Simulation summary

Within GGA-PBEsol, ScNbSi2 in Pmn21 (-2.4% biaxial strain in the (010) plane) is found to have a volume per atom of 16 Å³ per atom.
Within r²SCAN+D3(BJ), InSbS$_3$ in No. 12 is found to have a volume per atom of 23 Å³ per atom.
In experiments on unstrained WB (I41/amd), the volume is 10.27 Å³/atom (diffraction). α-WB in No. 141 (+0.8% biaxial strain in the (001) plane) was studied in GGA-PBEsol, where its volume per atom equals 10 Å³ per atom.
CsCl-type BeNi (-1.6% biaxial strain in the (001) plane) was studied in PET-MAD-S 1.6 (machine-learned potential), where its volume per atom equals 9 Å³ per atom.
Within GGA-PBE, TaV2MoCN3 in P3m1 (+2.4% (0001) biaxial strain) is found to have a volume per atom of 10 Å³ per atom.
Measurements on GeBi2Te4 (R-3m) find a volume of 29.61 Å³/atom (diffraction). Within GGA-PBEsol, GeBi$_2$Te$_4$ in No. 119 is found to have a volume per atom of 32 Å³ per atom.
Measurements on LaTiO3 (Pm-3m) find a volume of 12.05 Å³/atom (diffraction). LaTiO$_3$ in No. 156 was studied in GGA-PBE, where its volume per atom equals 14 Å³ per atom.
Within GGA-PBEsol, Ba2RuSnO6 in Fm-3m (at 6 GPa) is found to have a volume per atom of 13 Å³ per atom.